Calculated properties

AuW3 (Fm-3m) by TPSS → mean atomic volume 16.4 Å³/atom
NiWO4 (P2/c), (001) surface, 7.3 Å film by HSEsol (remark: not the ground state) → conduction band minimum below the vacuum level 4.77 eV
YScInN3 (P3m1), Ti substituting for Sc, 1 in 4 by GGA-PBEsol → length of lattice vector a 3.294 Å, c lattice constant 7.961 Å, doped-site bond distance d_avg, averaged over the 6 nearest neighbours 2.202 Å, per-atom volume change ΔV/V0 -1.520 %
magnesium germanium nitride (11-20) (P3m1), d_slab = 9.7 Å by GGA-PBE → conduction band minimum below the vacuum level 4.09 eV
ordered Hf0.75Zr0.25S2 (P-3m1), H_i (q = 0) defect, 36-site supercell by DFT-LDA → calculated E_LUMO − E_HOMO 0.000 eV
ordered Sn0.5Ge0.5 (C2/m) by PET-OMat-S (machine-learned potential) → mean atomic volume 23.9 Å³/atom
titanium monosilicide, (010) surface slab, thickness ≈ 9 Å, Cu substituted for the outermost Si by DFT-LDA → D(E) averaged from about 0.2 eV below to about 0.2 eV above EF 0.888 states/eV per atom
ordered GaP0.6As0.4 (R3m) by GGA-PBE → electron effective mass 0.06 m₀
Ga8Te3Se3S2 (Pm) by r2SCAN meta-GGA → electron effective mass 0.19 m₀
Si4CGe3 (010) (Cm), d_slab = 3.7 Å by DFT-LDA → conduction band minimum below the vacuum level 4.50 eV
ordered W0.5Mo0.5N (11-20) (P-6m2), d_slab = 8.5 Å by GGA-PBEsol → D(E) averaged from about 0.2 eV below to about 0.2 eV above EF 0.527 states/eV per atom
Si4GeC3 (P-43m) by r2SCAN meta-GGA (remark: doubtful) → D(E) averaged from about 0.4 eV below to about 0.4 eV above EF 0.085 states/eV per atom
Al2Ga2SbAs3 (Cm) by DFT-LDA (remark: doubtful: the gap is so narrow that the bands may be inverted) → directionally averaged hole effective mass (harmonic mean) 0.084 m₀
PdSeS (P2_12_12_1) by GGA-PBEsol → length of lattice vector a 5.619 Å, b 5.718 Å, c lattice constant 7.414 Å, theoretical density 6.063 g/cc, mean nearest-neighbour distance 2.280 Å, shortest interatomic distance 2.256 Å
ordered In0.875Ga0.125As (Pm), Sn_In defect (site 1 of 7), 14.3% Sn doping by DFT-LDA → calculated E_LUMO − E_HOMO 0.000 eV
Rh2Sn (Pnma), (100) surface, 11.0 Å film by GGA-PBEsol → work function φ 4.54 eV
Hf2W2N5 (C2/m), (010) surface, 4.3 Å film by rev-vdW-DF2 → D(E) averaged from about 0.2 eV below to about 0.2 eV above EF 0.372 states/eV per atom
ordered NiGe0.5Si0.5 (010) (P2_1/m), d_slab = 10.1 Å by GGA-PBE (remark: doubtful: it includes the strain energy of another functional's geometry) → surface energy 1.62 J m⁻²
ordered Hf0.5Zr0.5N (100) (Pmmn), d_slab = 9.4 Å by GGA-PBEsol → mean nearest-neighbour distance 2.171 Å, film thickness measured between the outermost atomic centers 7.833 Å, shortest interatomic distance 2.068 Å
VTiSi4 (010) (Amm2), d_slab = 5.2 Å by GGA-PBE → surface energy 1.89 J m⁻²
rutile (titanium dioxide), (100) surface plane, d_slab = 4.6 Å by GGA-PBEsol → conduction band minimum below the vacuum level 4.74 eV [experiment: TiO2 (rutile, P42/mnm): electron affinity = 3.9 eV (approximate)]
Al2InYO6 (R3) by GGA-PBE → mean atomic volume 11.2 Å³/atom
phosphorus triiodide (R-3) by PBE+D3(BJ) → c33 12.50 GPa, c44 7.41 GPa
beta-gallium nitride (110), d_slab = 8.0 Å by HSE06@PBE → calculated energy gap 2.55 eV [experiment: bulk GaN (F-43m): band gap = 3.28 eV]
MgSi2 (R-3m), neutral Mg interstitial, 48-atom cell, Mg-rich by MACE-MPA-0 (machine-learned potential) → formation energy 1.22 eV
InGaAl2O6 (R3), neutral O vacancy (3-fold site), 40-atom cell, from the pure elements by GGA-PBEsol → formation energy 5.25 eV
corundum-type gallium oxide (0001), d_slab = 6.8 Å by HSE06@PBE → conduction band minimum below the vacuum level 3.89 eV [experiment: Ga2O3 (β): electron affinity = 4 eV (bulk)]
Al2Hf4CN (11-20) (P-3m1), d_slab = 8.0 Å by PET-OMat-S (machine-learned potential) → surface energy 1.98 J m⁻²
AlRu2Mo (Fm-3m), Ta_Mo defect, 1 of 8 replaced by GGA-PBEsol (remark: doubtful) → D(E) averaged from about 0.4 eV below to about 0.4 eV above EF 0.668 states/eV per atom
NiRuGe2 (P2_1) by GGA-PBEsol → mean atomic volume 13.2 Å³/atom
titanium aluminide (P-6m2), Zr_Ti defect, 1 of 18 replaced by MACE-MPA-0 (machine-learned potential) → energy of substitution 0.12 eV
wurtzite gallium arsenide (11-20) (P6_3mc), d_slab = 8.0 Å by DFT-LDA → conduction band minimum below the vacuum level 4.08 eV [experiment: GaAs (F-43m): electron affinity = 4.07 eV (300 K)]